Relaxed structures from a DFT study of interstitial Mo in Bi2Te3 (R-3m)

They can include metastable forms and reference structures, such as a clean host or a free molecule. Learned potentials proposed many of the starting structures, and made any amorphous part.

A periodic cell (Bi38MoTe57, charge -1, atomic moments summing to 2.5 μB), relaxed in r2SCAN+rVV10:
96
Lattice="-4.3949 10.1496 -10.4599 -15.3822 3.8061 0 -4.3949 12.687 10.4599" pbc="T T T"
Bi -13.211 12.62 -8.451
Bi -17.615 12.683 -8.464
Bi -8.794 12.659 -8.408
Te -17.593 15.194 -6.755
Te -4.394 7.609 -6.745
Te -15.397 11.407 -6.748
Te -11 11.383 -6.737
Te -6.588 11.396 -6.731
Te -13.188 15.166 -6.736
Te -8.804 15.194 -6.73
Te -17.621 17.704 -3.752
Te -13.183 17.921 -3.811
Te -10.975 6.372 -3.719
Te -6.576 6.376 -3.702
Te -17.558 10.16 -3.702
Te -13.175 10.17 -3.706
Te -8.783 10.163 -3.707
Te -4.381 10.15 -3.697
Te -15.393 13.964 -3.727
Te -10.984 13.978 -3.717
Te -6.579 13.952 -3.708
Te -8.75 17.759 -3.736
Bi -15.426 16.49 -2.064
Bi -10.936 16.519 -2.056
Bi -17.551 20.227 -2.103
Bi -8.765 20.293 -2.052
Bi -13.169 5.082 -2.024
Bi -8.781 5.146 -1.994
Bi -4.362 5.126 -1.986
Bi -15.338 8.883 -2.005
Bi -10.964 8.899 -2.012
Bi -6.57 8.891 -2.001
Bi -17.544 12.693 -2.017
Bi -13.136 12.695 -1.982
Bi -8.773 12.7 -2.01
Bi -19.816 16.46 -1.965
Bi -6.551 16.501 -2.017
Bi -13.168 20.312 -1.925
Te -10.977 3.802 0
Te -6.587 3.794 0.002
Te -2.203 3.789 -0.008
Te -13.174 7.608 0.021
Te -8.803 7.581 0.005
Te -4.398 7.646 0.042
Te -15.361 11.405 0.035
Te -11.02 11.433 -0.005
Te -6.6 11.424 0.01
Te -17.536 15.238 0.007
Te -13.158 15.219 0.024
Te -8.806 15.237 -0.015
Te -19.724 19.04 -0.023
Te -15.351 19.039 -0.014
Te -10.963 19.029 -0.007
Te -21.981 22.838 -0.026
Te -17.559 22.802 -0.029
Te -13.165 22.867 -0.002
Bi -6.618 6.231 1.996
Bi -15.381 6.335 2.02
Bi -10.968 6.308 2.032
Bi -17.598 10.149 2.043
Bi -13.179 10.153 2.036
Bi -4.385 10.204 2.014
Bi -15.384 13.946 2.032
Bi -11.026 13.934 2.033
Bi -6.54 13.958 1.966
Bi -8.802 17.746 2.035
Bi -13.194 17.756 2.003
Bi -15.391 21.549 2.009
Bi -19.797 21.578 1.998
Bi -11.007 21.56 2.014
Bi -17.564 17.777 2.056
Bi -8.77 10.166 2.155
Te -15.385 8.868 3.72
Te -17.588 12.683 3.726
Te -13.173 12.67 3.749
Te -19.738 16.534 3.73
Te -15.368 16.488 3.728
Te -10.998 16.482 3.721
Te -6.586 16.475 3.695
Te -17.573 20.312 3.72
Te -13.177 20.285 3.713
Te -6.568 8.877 3.788
Te -8.746 12.755 3.844
Te -11.108 8.776 3.912
Mo -8.851 10.145 4.983
Te -10.842 11.344 6.607
Te -6.648 11.399 6.648
Te -15.37 11.409 6.723
Te -17.555 15.234 6.736
Te -13.161 15.236 6.724
Te -8.787 15.299 6.74
Te -19.753 19.053 6.743
Bi -15.321 13.964 8.421
Bi -10.966 14.014 8.395
Bi -6.613 13.984 8.414
Te -4.398 12.689 10.433

A periodic cell (Bi38MoTe57, charge +2, atomic moments summing to 1.8 μB), relaxed in r2SCAN+rVV10:
96
Lattice="-4.3949 10.1496 -10.4599 -15.3822 3.8061 0 -4.3949 12.687 10.4599" pbc="T T T"
Te -4.41 10.149 -10.456
Bi -6.577 8.892 -8.36
Bi -17.595 12.689 -8.418
Bi -13.184 12.653 -8.416
Bi -8.788 12.717 -8.352
Te -4.376 7.604 -6.675
Te -15.391 11.424 -6.697
Te -10.989 11.439 -6.661
Te -6.566 11.446 -6.675
Te -17.56 15.24 -6.718
Te -13.196 15.2 -6.686
Te -8.81 15.275 -6.677
Te -11.002 6.336 -3.774
Te -6.579 6.343 -3.786
Te -13.193 10.177 -3.774
Te -8.781 10.157 -3.794
Te -4.369 10.152 -3.798
Te -15.404 14.008 -3.764
Te -10.988 14.002 -3.778
Te -6.574 13.979 -3.803
Te -17.552 17.781 -3.809
Te -8.751 17.761 -3.759
Te -17.559 10.165 -3.749
Te -13.174 17.9 -3.735
Bi -8.78 5.066 -2.096
Bi -10.991 8.889 -2.088
Bi -6.585 8.886 -2.084
Bi -17.606 12.707 -2.054
Bi -13.199 12.741 -2.088
Bi -8.786 12.705 -2.093
Bi -19.778 16.506 -2.104
Bi -15.431 16.551 -2.054
Bi -13.193 5.085 -2.02
Bi -4.384 5.13 -2.033
Bi -15.355 8.899 -2.03
Bi -10.888 16.508 -2.014
Bi -6.567 16.478 -2.036
Bi -17.566 20.248 -2.013
Bi -8.727 20.248 -1.992
Bi -13.145 20.316 -1.758
Te -8.773 7.582 -0.066
Te -11.01 11.461 -0.068
Te -6.554 11.462 -0.085
Te -10.973 3.824 0.023
Te -6.587 3.817 0.006
Te -2.202 3.805 -0.01
Te -13.159 7.632 0.007
Te -4.403 7.646 0.014
Te -15.361 11.432 0.024
Te -13.174 15.237 0.03
Te -8.792 15.233 -0.02
Te -17.589 15.26 0.009
Te -19.759 19.017 0.008
Te -21.982 22.842 -0.014
Te -17.56 22.826 0
Te -15.408 19.01 0.096
Te -10.954 19.008 0.076
Te -13.192 22.886 0.078
Bi -8.821 10.158 1.766
Bi -10.951 6.272 1.996
Bi -15.365 6.354 2.029
Bi -13.236 10.221 2.003
Bi -4.394 10.225 2.02
Bi -15.398 13.993 2.05
Bi -11.077 13.959 2.025
Bi -6.652 6.313 2.065
Bi -17.608 10.199 2.059
Bi -6.529 13.924 2.064
Bi -8.767 17.73 2.095
Bi -17.567 17.772 2.116
Bi -13.179 17.763 2.103
Bi -19.741 21.57 2.07
Bi -15.378 21.583 2.096
Te -15.373 8.91 3.741
Te -10.877 8.956 3.708
Te -6.693 8.977 3.743
Te -8.789 12.568 3.745
Te -17.615 12.721 3.759
Te -13.214 12.706 3.771
Te -19.793 16.497 3.821
Te -15.39 16.491 3.817
Te -10.976 16.465 3.787
Te -6.562 16.463 3.776
Te -17.593 20.317 3.812
Te -13.184 20.31 3.803
Mo -8.789 10.159 5.239
Te -15.336 11.403 6.711
Te -10.878 11.353 6.732
Te -17.577 15.216 6.729
Te -13.151 15.196 6.689
Te -8.77 15.271 6.7
Te -19.788 19.035 6.727
Te -6.692 11.366 6.762
Bi -15.341 13.926 8.409
Bi -10.92 14.019 8.422
Bi -6.619 14.047 8.474

A periodic cell (Bi38MoTe57), relaxed in r2SCAN+rVV10 with forces of up to 0.11 eV/Å left:
96
Lattice="-4.3949 10.1496 -10.4599 -15.3822 3.8061 0 -4.3949 12.687 10.4599" pbc="T T T"
Bi -6.592 8.882 -8.36
Bi -13.19 12.65 -8.422
Bi -17.597 12.687 -8.414
Bi -8.793 12.685 -8.356
Te -4.383 7.612 -6.657
Te -15.39 11.415 -6.7
Te -11.003 11.421 -6.665
Te -6.587 11.423 -6.656
Te -17.582 15.213 -6.687
Te -13.185 15.195 -6.668
Te -8.79 15.241 -6.666
Te -17.63 17.7 -3.755
Te -13.164 17.944 -3.776
Te -10.994 6.343 -3.729
Te -6.59 6.355 -3.732
Te -8.79 10.146 -3.729
Te -4.389 10.127 -3.725
Te -17.554 10.155 -3.728
Te -13.171 10.157 -3.723
Te -6.591 13.937 -3.73
Te -15.387 13.962 -3.75
Te -10.982 13.973 -3.726
Te -8.724 17.722 -3.734
Bi -15.412 16.5 -2.075
Bi -17.571 20.213 -2.057
Bi -13.189 5.07 -2.005
Bi -8.785 5.102 -2
Bi -4.38 5.121 -2
Bi -15.356 8.881 -2.007
Bi -10.982 8.88 -2.006
Bi -6.588 8.879 -2.01
Bi -17.554 12.686 -2.012
Bi -13.146 12.69 -1.974
Bi -8.788 12.684 -2.014
Bi -19.823 16.442 -1.978
Bi -10.914 16.505 -2.009
Bi -6.549 16.46 -1.997
Bi -8.768 20.247 -2.034
Bi -13.177 20.291 -1.802
Te -10.986 3.801 0.022
Te -6.584 3.773 -0.009
Te -2.204 3.768 -0.008
Te -13.177 7.601 0.034
Te -8.788 7.56 0.012
Te -4.4 7.636 0.046
Te -15.361 11.406 0.033
Te -11.005 11.427 0.024
Te -6.603 11.425 0.033
Te -17.551 15.247 0.017
Te -13.169 15.236 0.029
Te -8.806 15.24 0.002
Te -19.721 19.013 0.013
Te -21.999 22.838 -0.009
Te -17.556 22.807 -0.007
Te -8.818 22.818 0.004
Te -15.396 18.998 0.089
Te -10.95 19.006 0.086
Te -13.182 22.869 0.081
Bi -4.403 10.159 2.047
Bi -15.373 6.325 2.054
Bi -10.958 6.335 2.078
Bi -6.623 6.341 2.099
Bi -17.578 10.15 2.068
Bi -13.16 10.154 2.084
Bi -11.004 13.925 2.083
Bi -6.588 13.906 2.113
Bi -15.365 13.958 2.055
Bi -13.179 17.747 2.091
Bi -8.782 17.746 2.109
Bi -17.575 17.752 2.113
Bi -19.758 21.559 2.053
Bi -15.379 21.56 2.076
Bi -8.796 10.119 2.217
Te -15.381 8.867 3.772
Te -17.578 12.688 3.761
Te -13.18 12.675 3.803
Te -19.794 16.478 3.816
Te -15.378 16.469 3.814
Te -10.979 16.472 3.806
Te -6.56 16.482 3.788
Te -17.594 20.311 3.8
Te -13.193 20.298 3.806
Te -11.075 8.811 3.957
Te -6.487 8.829 3.952
Te -8.784 12.784 3.975
Mo -8.791 10.131 4.962
Te -10.809 11.309 6.678
Te -6.736 11.32 6.694
Te -15.351 11.387 6.726
Te -17.577 15.207 6.727
Te -13.158 15.192 6.703
Te -8.777 15.301 6.714
Te -19.783 19.02 6.728
Bi -15.34 13.948 8.439
Bi -10.941 14.002 8.409
Bi -6.626 13.981 8.422

A periodic cell (Bi38MoTe57, charge +1, atomic moments summing to 0.9 μB), relaxed in r2SCAN+rVV10:
96
Lattice="-4.3949 10.1496 -10.4599 -15.3822 3.8061 0 -4.3949 12.687 10.4599" pbc="T T T"
Bi -13.193 12.64 -8.428
Bi -17.597 12.685 -8.423
Bi -8.791 12.684 -8.36
Te -4.384 7.607 -6.674
Te -15.394 11.414 -6.705
Te -10.999 11.42 -6.671
Te -6.583 11.42 -6.667
Te -17.577 15.212 -6.704
Te -13.197 15.181 -6.682
Te -8.803 15.234 -6.674
Te -6.589 13.932 -3.753
Te -17.623 17.707 -3.767
Te -8.735 17.732 -3.758
Te -13.175 17.896 -3.768
Te -10.993 6.342 -3.747
Te -6.588 6.353 -3.748
Te -8.787 10.141 -3.747
Te -4.392 10.125 -3.746
Te -17.558 10.158 -3.738
Te -13.174 10.16 -3.74
Te -15.396 13.969 -3.748
Te -10.981 13.965 -3.744
Bi -15.445 16.505 -2.068
Bi -17.575 20.218 -2.053
Bi -13.189 5.071 -2.022
Bi -8.784 5.097 -2.024
Bi -4.383 5.127 -2.008
Bi -15.356 8.885 -2.024
Bi -10.985 8.877 -2.03
Bi -6.594 8.872 -2.028
Bi -17.581 12.69 -2.036
Bi -13.154 12.69 -2
Bi -8.792 12.679 -2.034
Bi -19.832 16.449 -2.001
Bi -10.897 16.497 -2.021
Bi -6.554 16.465 -2.028
Bi -8.744 20.247 -2.029
Bi -13.157 20.293 -1.818
Te -10.983 3.8 0.011
Te -6.584 3.782 -0.006
Te -2.205 3.78 -0.012
Te -13.177 7.606 0.022
Te -8.788 7.567 -0.003
Te -4.402 7.639 0.044
Te -15.357 11.405 0.044
Te -11.008 11.433 0.003
Te -6.601 11.424 0.017
Te -17.559 15.244 0.017
Te -13.164 15.229 0.037
Te -8.8 15.236 -0.014
Te -19.734 19.02 -0.008
Te -21.991 22.836 -0.027
Te -17.555 22.811 -0.021
Te -8.812 22.821 -0.008
Te -15.391 19.007 0.068
Te -10.959 19.009 0.053
Te -13.186 22.864 0.057
Bi -15.372 6.327 2.046
Bi -10.96 6.305 2.03
Bi -13.196 10.172 2.041
Bi -4.391 10.183 2.044
Bi -11.05 13.946 2.037
Bi -19.75 21.567 2.048
Bi -6.643 6.291 2.063
Bi -17.594 10.162 2.071
Bi -6.56 13.915 2.067
Bi -15.376 13.964 2.059
Bi -8.774 17.743 2.096
Bi -17.565 17.765 2.105
Bi -13.178 17.762 2.087
Bi -15.379 21.568 2.071
Bi -10.985 21.569 2.087
Bi -8.808 10.135 2.174
Te -15.383 8.873 3.759
Te -17.59 12.693 3.767
Te -13.19 12.682 3.788
Te -19.788 16.5 3.804
Te -15.381 16.486 3.806
Te -10.982 16.479 3.787
Te -6.564 16.483 3.765
Te -17.593 20.317 3.793
Te -13.191 20.306 3.798
Te -11.064 8.808 3.908
Te -6.535 8.847 3.879
Te -8.78 12.775 3.912
Mo -8.774 10.138 5.01
Te -10.842 11.324 6.665
Te -15.345 11.388 6.705
Te -6.705 11.352 6.703
Te -17.573 15.212 6.713
Te -13.153 15.196 6.688
Te -8.771 15.301 6.707
Te -19.785 19.029 6.721
Bi -15.333 13.94 8.413
Bi -10.932 13.995 8.386
Bi -6.621 14.014 8.448

A periodic cell (Bi38MoTe57, charge +3, atomic moments summing to 2.6 μB), relaxed in r2SCAN+rVV10:
96
Lattice="-4.3949 10.1496 -10.4599 -15.3822 3.8061 0 -4.3949 12.687 10.4599" pbc="T T T"
Bi -13.191 12.64 -8.409
Bi -17.598 12.68 -8.423
Bi -6.566 8.887 -8.347
Bi -8.784 12.712 -8.341
Te -4.373 7.593 -6.668
Te -15.395 11.416 -6.694
Te -10.988 11.429 -6.659
Te -6.565 11.443 -6.67
Te -17.569 15.232 -6.718
Te -13.197 15.188 -6.693
Te -8.827 15.274 -6.69
Te -11.012 6.319 -3.788
Te -6.588 6.333 -3.8
Te -8.793 10.147 -3.811
Te -4.391 10.138 -3.805
Te -17.562 10.152 -3.762
Te -13.206 10.168 -3.792
Te -15.416 13.998 -3.777
Te -10.993 14.003 -3.779
Te -6.592 13.967 -3.811
Te -17.586 17.772 -3.804
Te -8.748 17.751 -3.76
Te -13.169 17.877 -3.714
Bi -8.793 5.051 -2.118
Bi -11.01 8.876 -2.113
Bi -6.61 8.868 -2.099
Bi -17.624 12.69 -2.071
Bi -13.214 12.73 -2.107
Bi -8.804 12.689 -2.107
Bi -19.803 16.489 -2.114
Bi -15.465 16.533 -2.064
Bi -13.195 5.071 -2.02
Bi -4.386 5.121 -2.049
Bi -15.361 8.887 -2.034
Bi -10.86 16.492 -1.984
Bi -6.569 16.468 -2.047
Bi -17.59 20.241 -2.003
Bi -8.706 20.238 -1.991
Bi -13.141 20.304 -1.724
Te -8.794 7.57 -0.075
Te -11.023 11.44 -0.077
Te -6.571 11.447 -0.068
Te -10.976 3.815 0.024
Te -6.592 3.806 0.002
Te -2.208 3.796 -0.021
Te -13.163 7.621 0.001
Te -4.412 7.635 0
Te -15.37 11.422 0.015
Te -17.593 15.25 -0.006
Te -13.187 15.232 0.017
Te -8.788 15.217 -0.019
Te -19.763 19.008 0.007
Te -21.981 22.832 -0.015
Te -17.56 22.813 0.002
Te -8.808 22.827 0
Te -15.401 19.002 0.07
Te -10.95 19.009 0.074
Te -13.179 22.879 0.075
Bi -8.831 10.147 1.723
Bi -15.37 6.347 2.021
Bi -10.966 6.253 2
Bi -6.67 6.283 2.016
Bi -17.619 10.19 2.047
Bi -13.265 10.21 1.993
Bi -4.383 10.208 2.003
Bi -15.403 13.98 2.046
Bi -11.113 13.958 1.982
Bi -6.509 13.918 2.065
Bi -8.759 17.72 2.107
Bi -17.553 17.767 2.113
Bi -13.17 17.76 2.105
Bi -19.73 21.565 2.074
Bi -15.363 21.581 2.1
Te -15.391 8.902 3.736
Te -10.886 8.947 3.712
Te -6.688 8.932 3.716
Te -8.806 12.572 3.713
Te -17.619 12.708 3.751
Te -13.223 12.698 3.761
Te -10.98 16.445 3.778
Te -19.769 16.484 3.804
Te -15.382 16.48 3.809
Te -6.558 16.455 3.779
Te -17.58 20.309 3.807
Te -13.178 20.301 3.809
Mo -8.788 10.149 5.231
Te -15.341 11.397 6.707
Te -10.892 11.368 6.744
Te -6.69 11.354 6.749
Te -17.57 15.203 6.726
Te -13.145 15.178 6.689
Te -8.774 15.261 6.696
Te -19.785 19.026 6.718
Bi -15.339 13.916 8.412
Bi -10.909 14.016 8.444
Bi -6.608 14.048 8.461

A periodic cell (Bi38MoTe57, charge +2, atomic moments summing to 1.7 μB), relaxed in r2SCAN+rVV10:
96
Lattice="-4.3949 10.1496 -10.4599 -15.3822 3.8061 0 -4.3949 12.687 10.4599" pbc="T T T"
Bi -13.172 12.589 -8.47
Bi -8.856 12.602 -8.469
Bi -17.581 12.657 -8.455
Te -15.386 11.382 -6.761
Te -17.588 15.2 -6.763
Te -4.38 7.597 -6.716
Te -10.985 11.349 -6.745
Te -6.609 11.41 -6.735
Te -8.748 15.181 -6.651
Te -13.233 15.149 -6.611
Mo -10.993 16.469 -5.429
Te -15.413 13.93 -3.767
Te -8.929 17.683 -3.756
Te -6.595 6.339 -3.741
Te -10.979 6.364 -3.73
Te -17.577 10.131 -3.73
Te -4.396 10.137 -3.739
Te -13.205 10.158 -3.732
Te -8.791 10.165 -3.729
Te -6.54 13.921 -3.739
Te -10.976 14.11 -3.729
Te -17.557 17.745 -3.732
Te -13.052 17.677 -3.748
Bi -6.597 8.872 -2.051
Bi -13.252 12.7 -2.089
Bi -17.524 20.274 -2.054
Bi -13.118 20.332 -2.073
Bi -13.14 5.083 -2.025
Bi -8.783 5.075 -2.042
Bi -4.398 5.064 -2.04
Bi -15.382 8.88 -2.049
Bi -10.954 8.889 -2.014
Bi -17.631 12.643 -2.012
Bi -8.682 12.69 -2.011
Bi -15.393 16.406 -2.043
Bi -6.528 16.438 -2.037
Bi -19.745 16.461 -2.028
Bi -8.804 20.372 -2.023
Bi -10.947 16.497 -1.788
Te -19.817 19.035 -0.051
Te -10.973 3.795 0.009
Te -6.597 3.776 -0.013
Te -2.206 3.827 0.023
Te -13.153 7.587 0.031
Te -8.809 7.615 -0.012
Te -4.389 7.62 -0.02
Te -15.378 11.439 -0.002
Te -10.97 11.417 0.018
Te -6.613 11.418 -0.024
Te -17.544 15.196 -0.008
Te -13.208 15.184 0.022
Te -8.764 15.202 0.041
Te -15.362 18.998 -0.035
Te -10.987 19.058 0.036
Te -22.006 22.811 -0.028
Te -17.574 22.835 0.023
Te -13.181 22.813 -0.01
Bi -15.412 6.336 2.033
Bi -11.03 6.363 2.008
Bi -13.195 10.146 2.023
Bi -8.892 10.125 1.99
Bi -4.346 10.092 2.021
Bi -17.574 10.185 1.986
Bi -13.188 17.744 2.039
Bi -17.567 17.755 2.022
Bi -19.825 21.543 2.007
Bi -15.404 21.491 2.017
Bi -6.622 6.329 2.129
Bi -10.991 13.942 2.06
Bi -6.591 13.915 2.07
Bi -15.363 13.951 2.078
Bi -8.798 17.75 2.062
Bi -10.992 21.554 2.081
Te -15.404 8.866 3.7
Te -11.009 8.868 3.733
Te -17.572 12.677 3.744
Te -8.795 12.654 3.732
Te -19.749 16.451 3.705
Te -15.401 16.502 3.741
Te -6.59 16.466 3.741
Te -17.604 20.275 3.709
Te -13.188 20.261 3.738
Te -6.585 8.919 3.829
Te -13.179 12.655 3.756
Te -10.993 16.481 3.752
Te -15.372 11.414 6.737
Te -10.964 11.404 6.717
Te -6.59 11.503 6.726
Te -17.577 15.232 6.744
Te -13.201 15.226 6.734
Te -8.8 15.245 6.721
Te -19.757 19.042 6.737
Bi -15.38 13.952 8.446
Bi -10.981 13.985 8.427
Bi -6.577 14.016 8.441
Te -4.409 12.642 10.413

A periodic cell (Bi38MoTe57, charge +2, atomic moments summing to 1.7 μB), relaxed in r2SCAN+rVV10:
96
Lattice="-4.3949 10.1496 -10.4599 -15.3822 3.8061 0 -4.3949 12.687 10.4599" pbc="T T T"
Bi -13.161 12.595 -8.461
Bi -8.85 12.617 -8.451
Bi -17.57 12.666 -8.436
Te -4.38 7.608 -6.684
Te -15.383 11.398 -6.722
Te -10.996 11.366 -6.704
Te -6.614 11.422 -6.701
Te -17.583 15.213 -6.723
Te -13.232 15.176 -6.609
Te -8.725 15.17 -6.604
Mo -10.977 16.481 -5.422
Te -6.595 6.324 -3.774
Te -10.984 6.35 -3.766
Te -17.583 10.123 -3.769
Te -4.396 10.12 -3.775
Te -13.203 10.157 -3.774
Te -8.787 10.157 -3.761
Te -15.424 13.918 -3.794
Te -6.536 13.913 -3.768
Te -10.969 14.065 -3.779
Te -17.549 17.723 -3.768
Te -13.085 17.691 -3.789
Te -8.899 17.686 -3.776
Bi -8.799 5.066 -2.059
Bi -4.407 5.052 -2.055
Bi -15.396 8.878 -2.07
Bi -6.605 8.86 -2.067
Bi -13.258 12.703 -2.11
Bi -17.533 20.259 -2.076
Bi -13.129 20.338 -2.076
Bi -13.157 5.073 -2.041
Bi -10.966 8.88 -2.029
Bi -17.641 12.635 -2.026
Bi -8.681 12.677 -2.015
Bi -15.389 16.404 -2.046
Bi -6.531 16.427 -2.031
Bi -19.749 16.451 -2.045
Bi -8.815 20.37 -2.026
Bi -10.959 16.485 -1.826
Te -10.977 3.797 0.006
Te -6.596 3.761 -0.027
Te -2.204 3.818 0.018
Te -13.166 7.594 0.025
Te -8.813 7.619 -0.022
Te -4.394 7.615 -0.013
Te -15.373 11.427 -0.001
Te -10.979 11.418 0.018
Te -6.601 11.417 -0.028
Te -17.557 15.198 -0.005
Te -13.205 15.191 0.035
Te -8.771 15.202 0.036
Te -19.799 19.025 -0.042
Te -15.366 19.005 -0.033
Te -10.988 19.047 0.033
Te -22.001 22.811 -0.022
Te -17.579 22.833 0.014
Te -13.181 22.82 -0.009
Bi -11.032 6.378 2.005
Bi -8.893 10.141 1.986
Bi -17.57 10.182 2.002
Bi -13.189 10.155 2.045
Bi -17.547 17.757 2.042
Bi -15.392 21.508 2.029
Bi -19.807 21.551 2.026
Bi -6.621 6.322 2.13
Bi -15.405 6.356 2.057
Bi -4.338 10.102 2.057
Bi -6.577 13.926 2.082
Bi -15.361 13.953 2.09
Bi -10.98 13.951 2.08
Bi -13.177 17.76 2.059
Bi -8.787 17.756 2.076
Bi -10.982 21.561 2.091
Te -15.401 8.883 3.748
Te -17.598 20.286 3.746
Te -11.006 8.878 3.765
Te -17.58 12.675 3.787
Te -13.185 12.675 3.792
Te -8.792 12.661 3.763
Te -19.748 16.473 3.752
Te -15.392 16.504 3.777
Te -10.997 16.493 3.785
Te -6.59 16.478 3.775
Te -13.191 20.29 3.775
Te -6.605 8.944 3.855
Te -15.378 11.399 6.704
Te -10.958 11.387 6.679
Te -6.581 11.479 6.688
Te -17.586 15.216 6.704
Te -13.199 15.213 6.698
Te -8.794 15.222 6.687
Te -19.759 19.029 6.701
Bi -15.393 13.946 8.426
Bi -10.99 13.972 8.412
Bi -6.584 14 8.424
Te -4.403 12.652 10.424

A periodic cell (Bi20MoTe30), relaxed in r2SCAN+rVV10 with forces of up to 0.16 eV/Å left:
51
Lattice="-10.9873 3.8061 0 -2.1975 6.3435 -10.4599 -2.1975 -8.8809 -10.4599" pbc="T T T"
Bi -13.228 0.027 -18.871
Bi -8.792 0.034 -18.877
Te -6.578 -1.268 -17.199
Te -11.034 -1.173 -17.102
Te -13.207 2.453 -17.052
Te -8.773 2.502 -17.05
Te -8.764 -2.563 -14.736
Te -13.225 -2.448 -14.387
Te -4.368 -2.5 -14.293
Te -10.988 1.339 -14.302
Te -6.542 1.316 -14.259
Te -8.788 5.088 -14.261
Te -13.224 5.07 -14.222
Bi -11.248 -3.943 -12.602
Bi -13.138 -0.016 -12.57
Bi -6.409 -3.997 -12.519
Bi -4.457 -0.063 -12.506
Bi -8.793 0.268 -12.464
Bi -11.025 3.819 -12.507
Bi -6.589 3.832 -12.487
Bi -13.206 7.574 -12.495
Mo -8.827 -2.553 -12.269
Te -10.85 -1.337 -10.557
Te -8.812 -4.97 -10.538
Te -6.754 -1.361 -10.539
Te -2.207 -1.31 -10.46
Te -10.991 6.364 -10.463
Te -6.635 6.399 -10.479
Te -4.258 -5.151 -10.375
Te -4.464 2.48 -10.429
Te -2.345 6.271 -10.39
Te -8.809 2.714 -10.303
Bi -4.432 5.049 -8.455
Bi -2.159 -6.364 -8.43
Bi -4.398 -2.585 -8.404
Bi -6.659 1.238 -8.351
Bi -2.224 1.241 -8.441
Bi -10.978 1.274 -8.395
Bi -8.794 5.092 -8.369
Bi -8.799 -2.571 -8.221
Te -2.234 -3.841 -6.693
Te -4.426 -0.057 -6.67
Te -11.033 3.749 -6.664
Te -2.256 3.777 -6.719
Te -8.866 -0.054 -6.572
Te -6.67 3.706 -6.63
Te -8.844 2.449 -3.886
Te -4.41 2.49 -3.926
Te -2.196 -1.25 -3.801
Bi -6.626 1.27 -2.124
Bi -2.234 1.269 -2.123

A periodic cell (Bi38MoTe57, charge +3, atomic moments summing to 2.6 μB), relaxed in r2SCAN+rVV10:
96
Lattice="-4.3949 10.1496 -10.4599 -15.3822 3.8061 0 -4.3949 12.687 10.4599" pbc="T T T"
Bi -17.534 12.673 -8.407
Bi -13.171 12.68 -8.377
Bi -8.768 12.672 -8.363
Te -4.338 7.553 -6.719
Te -15.38 11.41 -6.688
Te -10.973 11.397 -6.69
Te -6.56 11.375 -6.705
Te -17.583 15.2 -6.732
Te -13.174 15.209 -6.693
Te -8.751 15.224 -6.707
Te -13.207 10.123 -3.756
Te -8.781 10.146 -3.767
Te -6.573 13.94 -3.766
Te -15.394 13.969 -3.762
Te -10.98 13.95 -3.772
Te -8.781 17.774 -3.773
Te -10.948 6.285 -3.733
Te -6.585 6.384 -3.728
Te -17.572 10.14 -3.705
Te -4.37 10.151 -3.723
Te -17.61 17.797 -3.736
Te -13.176 17.798 -3.741
Bi -10.972 8.849 -2.113
Bi -13.187 12.675 -2.101
Bi -8.782 12.671 -2.08
Bi -15.392 16.527 -2.096
Bi -10.977 16.487 -2.085
Bi -6.599 16.481 -2.101
Bi -13.131 5.04 -2.025
Bi -8.695 5.131 -1.997
Bi -4.396 5.157 -1.998
Bi -15.37 8.868 -2.003
Bi -6.568 8.926 -2.032
Bi -17.533 12.686 -2.023
Bi -19.797 16.482 -2.048
Bi -17.644 20.32 -2.035
Bi -13.042 20.293 -1.976
Bi -8.756 20.271 -2.03
Te -10.984 11.352 -0.083
Te -13.22 15.232 -0.083
Te -8.753 15.24 -0.056
Te -10.958 3.769 -0.007
Te -2.212 3.782 -0.007
Te -13.158 7.617 0.027
Te -8.78 7.601 0.001
Te -4.399 7.581 -0.031
Te -15.346 11.414 0.005
Te -6.6 11.432 0.006
Te -17.545 15.205 0.019
Te -19.79 19.047 -0.002
Te -15.363 19.021 0.015
Te -10.979 19.009 -0.014
Te -21.944 22.794 0.008
Te -6.577 3.844 0.083
Te -17.594 22.797 0.063
Te -13.127 22.8 0.079
Bi -11.032 13.924 1.695
Bi -15.406 6.316 2.019
Bi -10.992 6.273 2.033
Bi -13.161 10.037 1.993
Bi -17.569 10.129 2.004
Bi -8.866 10.075 2.001
Bi -4.431 10.152 2.024
Bi -15.454 13.989 1.997
Bi -6.569 13.992 2.001
Bi -13.301 17.734 1.977
Bi -8.695 17.715 2.039
Bi -17.591 17.76 2.029
Bi -6.589 6.349 2.109
Bi -15.369 21.545 2.084
Bi -10.956 21.504 2.095
Bi -19.748 21.555 2.104
Te -10.973 8.814 3.729
Te -15.364 8.858 3.705
Te -6.616 8.908 3.734
Te -17.581 12.677 3.702
Te -13.058 12.735 3.689
Te -8.904 12.729 3.675
Te -10.986 16.326 3.666
Te -19.793 16.478 3.711
Te -15.408 16.485 3.731
Te -13.172 20.233 3.737
Te -6.57 16.463 3.768
Te -17.565 20.259 3.772
Mo -10.978 13.942 5.237
Te -15.378 11.42 6.697
Te -6.546 11.391 6.723
Te -17.538 15.208 6.749
Te -10.963 11.553 6.799
Te -13.055 15.161 6.787
Te -8.898 15.151 6.772
Te -19.755 19.01 6.756
Bi -15.381 13.893 8.461
Bi -6.495 13.887 8.46
Bi -10.924 13.962 8.765
Te -4.407 12.677 10.439
